Heusler MnCo2Si, (1 1 0) surface plane, thickness t = 3.9 Å by LDA => work function 4.99 eV
Ta6Fe7 (R-3m) by r2SCAN (remark: doubtful) => formation energy -0.08 eV per atom
ThHfPd6 (P63/mmc) by optB88-vdW => density of states within about 0.4 eV of the Fermi level 0.252 states/eV per atom
CaAl2Ge2 (P-3m1), (10-11) surface plane, thickness t = 9.7 Å by PET-OMat-S (machine-learned potential) => surface energy 0.86 J/m²
GaS (P-6m2), two-dimensional (2D) nanosheet, 1 monolayer by HSE06@PBE => calculated smallest direct gap 3.599 eV [observed: bulk GaS (P63/mmc): smallest direct gap 2.92 eV (modulated reflectance at room temperature)]
SrRuO3 (Imma), fluorine dopant on an oxygen site (FO) (5-fold site), sublattice concentration 1/18 by r²SCAN+D3(BJ)-ATM (remark: doubtful: it includes the strain energy of another functional's geometry) => substitution energy -0.70 eV
NbSiC2 (R3m) by r2SCAN => density of states within about 0.4 eV of the Fermi level 0.376 states/eV per atom
TiWNi4 (C2/m), (100) surface, 15.4 Å film by PBEsol => mean distance to the nearest neighbour 2.508 Å, distance between the film's outermost nuclei 14.09 Å, shortest distance between two atoms 2.493 Å
NaCl-type CdS by PBEsol => lattice constant a 5.397 Å, density 6.104 g/cm³, mean distance to the nearest neighbour 2.699 Å, mean distance from S to its 6 nearest neighbours 2.699 Å [observed: a = 5.464 Å (powder); CdS (wurtzite, zincblende): density 4.82 g/cm³ (300 K)]
hexagonal YPdAl by MACE-MPA-0 (machine-learned potential) => volume 20.5 Å³ per atom
Al2NP (R-3m), neutral aluminum antisite on the phosphorus site (AlP), 28-atom supercell, referenced to the pure elements by MACE-MPA-0 (machine-learned potential) => formation energy 1.31 eV
AlN (F-43m), (1 1 0) surface plane, thickness t = 6.2 Å by LDA => electron affinity 3.56 eV [observed: AlN (P63mc): electron affinity 1.9 eV]
HfZrO4 (Pmmn), (0 1 0) surface plane, thickness t = 5.4 Å by SevenNet-0 (machine-learned potential) => surface energy 1.52 J/m²
BiCuSeO (P4/nmm), (1 0 0) surface plane, thickness t = 5.8 Å by HSE06 (remark: doubtful: the step to a band edge, which was taken from another method's bands, may not hold here) => work function 4.10 eV
YBiO4 (I4_1/amd) by r2SCAN => lattice constant a 7.312 Å, lattice constant c 6.996 Å
Al2AsSb (R3m), (11-20) surface plane, thickness t = 4.2 Å by PET-OMat-S+D3(BJ) (machine-learned potential) => surface energy 0.68 J/m²
BN (P-6m2), two-dimensional (2D) nanosheet, layer count 4 by LDA (remark: doubtful) => electron affinity 1.94 eV [observed: BN (cubic, F-43m): electron affinity -0.3 eV]
SnGe2SeTe2 (P3m1), (11-20) surface, 4.2 Å film by PBEsol => surface energy 0.29 J/m²
ZrTiO4 (I-4m2), (1 0 0) surface plane, thickness t = 9.7 Å by r²SCAN+D3(BJ) => ionization potential 6.62 eV
Hf2Mo2C3 (R3m), iron dopant on a molybdenum site (FeMo) (3-fold site), sublattice concentration 1/8 by PBEsol => substitution energy 0.55 eV
Ga3Al2P4As (Cm), (0 1 0) surface plane, thickness t = 5.8 Å by HSE06@PBE => calculated band gap 1.07 eV
TaNb3C3 (R3m), vanadium dopant on a tantalum site, sublattice concentration 1/4 by AM05 => density of states within about 0.4 eV of the Fermi level 0.411 states/eV per atom
SnGeSb4Te8 (Cm), two-dimensional (2D) nanosheet, layer count 2 by PBE+D3 (remark: doubtful) => work function 4.94 eV
Ge2SiC (P3m1), (11-20) surface plane, thickness t = 7.1 Å by PET-OMat-S (machine-learned potential) => surface energy 0.52 J/m²
HfSiO4 (P-6m2), nitrogen dopant on an oxygen site (NO) (next to 1 Si), sublattice concentration 1/24 by PBEsol => calculated widest gap near the Fermi level 3.440 eV, calculated gap between filled and empty levels 0.402 eV [observed: undoped HfSiO4 (amorphous): band gap 6.0 eV]
zinc-blende GaSb (F-43m), Si substituting for Ga, 1 in 16 by PBE+D3(BJ) => calculated gap between filled and empty levels 0.000 eV
TiAl3-type Pd3In (I4/mmm), (1 0 0) surface plane, thickness t = 8.2 Å by PBEsol => density of states within about 0.2 eV of the Fermi level 0.567 states/eV per atom
HfPtGe2 (Pmn2_1), (1 0 0) surface plane, thickness t = 5.7 Å by PBE => calculated band gap 0.00 eV
W2Mo2Se7Te (Pm), neutral tellurium antisite on the selenium site (TeSe) (site 6 of 7), 24-atom simulation cell by PBE+D3(BJ) => mean outward shift of the defect site's first shell of neighbours 0.043 Å, largest shift of a host atom 0.045 Å
GeSi15 (Amm2), neutral vacant silicon site (VSi) (site 3 of 8), supercell size: 32 atoms, chemical potential limit: Ge-rich by PBEsol => formation energy 3.07 eV
Au2Cu (P-3m1), (0001) surface plane, thickness t = 19.9 Å by WC => work function 4.93 eV
InScTe3 (Cm), sheet, 2 layers by LDA (remark: doubtful) => work function 4.97 eV